Computed values

r²SCAN predicts that GaAl2NAs2 in Imm2 has a ΔEf of -0.60 eV per atom.
BEEF-vdW predicts that monoclinic ordered Rb₀.₅K₀.₅PF₄ in C2 has an effective mass of electrons of 1.70 m_0.
TM gives hexagonal intermetallic Ti₂AgCuAl₂ in P6̄m2 a ΔEf of -0.20 eV per atom.
evGW0@r2SCAN gives tetragonal magnesium gallium selenide (MgGa₂Se₄) in I4̄2m a theoretical VBM–CBM gap of 2.68 eV. As measured, MgGa2Se4 (defect chalcopyrite-like, tetragonal, I-4) has a band gap of 2.96 eV (powder, 300 K, UV-Vis-NIR diffuse reflectance).
r²SCAN predicts that orthorhombic intermetallic V₂Ni in Fmmm (-1% (010) biaxial strain) has a maximum distance from V to its first-shell neighbors of 2.820 Å and a strain component in the direction normal to (010) of 1.156 %.
mBEEF gives Hf2NbTiN4 in Pmm2 (remark: doubtful: it includes the strain energy of another functional's geometry) a ΔEf of -1.62 eV per atom.
PET-OMat-S (machine-learned potential) predicts that orthorhombic CdMg₅SSe₃Te₂ in Pmm2 has a cell volume per atom of 22.8 Å³/atom.
optB88-vdW predicts that tetragonal intermetallic LaPt₅Al₂ in I4/mmm has a near-Fermi-level density of states (DOS, window half-width ≈ 0.2 eV) of 0.290 states/eV per atom.
MVS predicts that rhombohedral cesium silver phosphide (Cs₃Ag₃P₂) in R3̄m (remark: doubtful) has an effective mass of electrons of 0.47 m_0.
GFN1-xTB (tight binding) gives hexagonal close-packed Ti (uniaxial ε_[112̄0] = +1%, ε⊥ = 0) a lowest zone-center optical phonon frequency (negative if imaginary) of 151.3 cm^-1.
BEEF-vdW predicts that rhombohedral intermetallic MoZn₂ in R3̄m has a near-Fermi-level density of states (DOS, window half-width ≈ 0.2 eV) of 0.566 states/eV per atom and a mean carrier speed at the Fermi energy of 4.784 10⁵ m/s.
RS-DDH gives trigonal BaINSr in P3̄m1 a theoretical lowest direct band-gap energy E_dir of 2.272 eV.
HSE06 gives orthorhombic zirconium silicide (ZrSi₂) in Cmcm (under 6 GPa) a near-Fermi-level density of states (DOS, window half-width ≈ 0.2 eV) of 0.194 states/eV per atom.
BEEF-vdW predicts that rhombohedral sodium bismuth telluride (NaBiTe₂) in R3̄m has a cell volume per atom of 34.0 Å³/atom.
PBEsol predicts that CsNa2Bi in R-3m (remark: without LO-TO splitting) has a highest phonon wavenumber at q = 0 (without LO–TO splitting) of 164 cm^-1.
PBEsol predicts that hexagonal hafnium magnesium boride (HfMgB₄) in P6/mmm (superlattice period 2 + 2) has a near-Fermi-level density of states (DOS, window half-width ≈ 0.4 eV) of 0.142 states/eV per atom.
r²SCAN predicts that CsRbAgSb in P21/m has an εs of 10.6.
AM05 predicts that AlCo3Pt2 in P2/m (remark: doubtful: it includes the strain energy of another functional's geometry) has a ΔEf of -0.21 eV per atom.
r²SCAN gives orthorhombic ordered Mg₀.₅Zn₀.₅O in Pmmn (-0.75% (100) biaxial strain) a theoretical VBM–CBM gap of 3.13 eV. Experiment gives Mg0.5Zn0.5O (alloy) a band gap of 4.5 eV (film).
LDA gives Co2Al2SnSi in Imma a near-Fermi-level density of states (DOS, window half-width ≈ 0.4 eV) of 0.568 states/eV per atom, a spin polarisation near the Fermi level of 0.94 % and a highest spin moment of any atom of 0.213 μ_B.
CHGNet 0.3.0 (machine-learned potential) gives trigonal titanium oxide (Ti₆O) in P3̄1m (under uniaxial strain of +1% in the [112̄0] direction) a lowest zone-center optical phonon frequency (negative if imaginary) of -126.6 cm^-1.
PBEsol predicts that Ti3Pt2Au in P4/mmm has a lowest zone-center optical phonon frequency (negative if imaginary) of 70.14 cm^-1.
MACE-MPA-0 (machine-learned potential) predicts that cubic intermetallic HfNiCuAl in F4̄3m has a ΔEf of -0.49 eV per atom.
r²SCAN gives AgBr in P42/mnm an εs of 6.3. In experiments on AgBr (Fm-3m), the static permittivity is 12.5 (295 K).
PBEsol predicts that monoclinic Br₄Cl₂HfIn₂ in C2/m has a cell volume per atom of 29.6 Å³/atom.
PET-MAD-S 1.6 (machine-learned potential) predicts that monoclinic intermetallic Ir₄Cu₅Pd in P2/m has a cell volume per atom of 13.2 Å³/atom.
WC predicts that wurtzite GaP (-0.75% (112̄0) biaxial strain) has a theoretical VBM–CBM gap of 1.20 eV. When GaP (P63mc) is measured, the band gap is 2.19 eV (nanostructure, film, 10 K, photoluminescence excitation).
PET-OMat-S (machine-learned potential) predicts that tetragonal intermetallic Pt₅AlSn in P4/mmm (remark: without LO-TO splitting) has a highest phonon wavenumber at q = 0 (without LO–TO splitting) of 221 cm^-1.
PBEsol predicts that orthorhombic intermetallic Hf₂WPd in Cmmm has a cell volume per atom of 17.8 Å³/atom.
PET-OMat-S (machine-learned potential) gives monoclinic ordered BeZn₁.₅Cd₀.₅SeTe₂ in C2 (under uniaxial strain of +2% in the [100] direction) a strain-induced change in total energy of 1.472 meV per atom and an applied uniaxial stress (σ > 0 for tension) of 0.929 GPa.
HSE06 predicts that orthorhombic intermetallic TaVIn in Imma has a theoretical VBM–CBM gap of 0.00 eV.
PBEsol gives tetragonal intermetallic MgZr₂Rh in P4mm (under 6 GPa) a near-Fermi-level density of states (DOS, window half-width ≈ 0.2 eV) of 0.466 states/eV per atom and a mean carrier speed at the Fermi energy of 4.195 10⁵ m/s.